At the PET-OMAD-S (machine-learned potential) level, MgCdF4 (space group Cmmm) (+3% biaxial strain in the (010) plane) shows an energy difference ΔE with respect to the unstrained lattice of 16.28 meV per atom and an average in-plane normal stress (+ tensile, − compressive) of 6.224 GPa.
In the lab, Cu2O (Pn-3m) shows a volume of 12.97 Å³/atom (diffraction). At the PBE level, cuprite (Cu2O) shows an atomic volume of 13.2 A^3/atom.
At the PBEsol level, cubic perovskite KBiO3 (space group Pm-3m) shows a heat of formation of -1.17 eV atom⁻¹.
Measurements on N1 Nb1 (Fm-3m) find a volume of 10.52 Å³/atom (diffraction). According to PET-OMAD-S (machine-learned potential), N1 Nb1 (space group I4_1md, no. 109) has an atomic volume of 10.7 A^3/atom.
According to PBE0@PBE, S3 Se4 Te1 W4 (space group Cm, no. 8) has a calculated band gap of 2.01 eV.
According to PBEsol, Co2 Cu1 Ru1 (space group C2/m, no. 12) (remark: not the ground state) has an atomic volume of 11.4 A^3/atom.
At the PBEsol level, Al2 Bi1 O6 Sc1 (space group I-42m, no. 121) shows a hole effective mass (harmonic mean over directions) of 1.022 mₑ.
According to PBE, B4 Co4 Tb1 (space group P4_2/nmc, no. 137) has a heat of formation of -0.50 eV atom⁻¹.